First-principles data

1. RbSr₂TlI₆ (R3): optB88-vdW average volume per atom 48.4 Å³ per atom
2. Bi₃InSe₆ (R3m): r²SCAN+D3(BJ) average volume per atom 28.1 Å³ per atom
3. BeZnSnSiAs₄ (I-4): r²SCAN-L average volume per atom 22.1 Å³ per atom
4. Cd₅OSe₄ (I-4m2): DFT-PBEsol average volume per atom 25.0 Å³ per atom
5. NbPtCu₂ (P4/mmm): SCAN average volume per atom 14.1 Å³ per atom
6. CaI₂ (P4₂/mnm): DFT (LDA) average volume per atom 39.6 Å³ per atom
7. beta-SeO₂: r²SCAN+rVV10 average volume per atom 13.8 Å³ per atom [measured: SeO2 (P42/mbc): volume 14.58 Å³/atom (139 K, diffraction)]
8. MgZn₇S₇Se (P3m1): DFT (r2SCAN) average volume per atom 20.3 Å³ per atom
9. HfAgZnIn (P4mm): DFT (LDA) average volume per atom 17.4 Å³ per atom
10. ordered Mg₀.₇₅Cd₀.₂₅S (P-43m), -1.5% axial strain in the [001] direction: HSEsol average volume per atom 22.8 Å³ per atom
11. NbMo2Pt (P4/mmm): DFT-PBEsol average volume per atom 15.7 Å³ per atom
12. Zr₆GaSb (Pm-3): PET-OMat-S (machine-learned potential) average volume per atom 21.6 Å³ per atom
13. TaNb₂Al₉ (Fmmm): DFT-PBEsol average volume per atom 15.6 Å³ per atom
14. MnFePdGa (F-43m): BLYP average volume per atom 14.0 Å³ per atom
15. RuAl₂ (Fddd), +0.75% axial strain in the [010] direction: hybrid DFT (HSE06) average volume per atom 13.7 Å³ per atom
16. Ga4AlP4Sb (Imm2), -2% biaxial strain in the (001) plane: DFT (r2SCAN) average volume per atom 21.3 Å³ per atom